DFT results

r2SCAN+rVV10 run on Ru3RhAl4 [Im-3m], Cu substituting for Rh, 1 in 4 finished: substitution energy = 1.28 eV
AM05 run on SnSiC2 [No. 156], neutral C on the Si site (site 1 of 3), 36-atom cell, from the pure elements (remark: doubtful: it includes the strain energy of another functional's geometry) finished: formation energy = 5.07 eV
PBE run on wurtzite BN finished: volume = 6.0 Å³ per atom; vs measured: BN (F-43m): volume 5.91 Å³/atom (diffraction)
PBEsol run on scandium indium nitride ScInN2 [No. 156] finished: formation energy = -0.86 eV per atom
PBEsol run on indium gallium aluminum arsenide InGa2Al2As5 [No. 8], Si substitutional on Al (site 1 of 2), 1 in 6 finished: lattice constant a = 7.087 Å, lattice constant b = 4.076 Å, lattice constant c = 16.75 Å, mean distance from the doped site to its 4 nearest neighbours = 2.423 Å, change in volume per atom = -0.027 %
PBE+D3 run on normal spinel Ga2MgO4, neutral Mg on the Ga site, 28-atom cell, from the pure elements (remark: doubtful: it includes the strain energy of another functional's geometry) finished: formation energy = 0.80 eV
PBE run on (001) fcc Pd surface, 21.3 Å film finished: density of states within about 0.2 eV of the Fermi level = 2.157 states/eV per atom
PET-MAD-S 1.6 (machine-learned potential) run on SnSi3 [P-4m2], Bi substituting for Sn, 1 in 8 finished: substitution energy = 0.89 eV
r2SCAN+rVV10 run on rucklidgeite (Bi2PbTe4), atomically thin sheet, 2 layers finished: electron affinity = 4.37 eV
r²SCAN run on (010) Al2In3P2As3 surface [No. 8], 4.1 Å film finished: ionization energy = 5.69 eV
PBEsol run on CsKH2F4 [I422], neutral Cs-on-K antisite, under -1.5% of biaxial strain in the (001) plane, 32-atom cell, from the pure elements finished: formation energy = -0.21 eV
r²SCAN run on strontium hydride SrH2 [No. 225], (311) slab, 10.6 Å film (remark: doubtful: it includes the strain energy of another functional's geometry) finished: surface energy = 0.82 J/m²
PBEsol run on hafnium titanium oxide HfTiO4 [No. 12], (100) slab, 15.1 Å film finished: ionization energy = 6.02 eV
PBE run on Cd3SeTe2 [No. 186] finished: lattice constant a = 4.587 Å, lattice constant c = 22.52 Å
LDA run on cobalt nickel boride CoNiB2 [No. 38], (010) slab, 7.3 Å film (remark: doubtful: it includes the strain energy of another functional's geometry) finished: surface energy = 3.37 J/m²
HSE06 run on alpha-Mg3Bi2 [P-3m1], (11-20) surface, 9.4 Å film finished: calculated smallest direct gap = 0.465 eV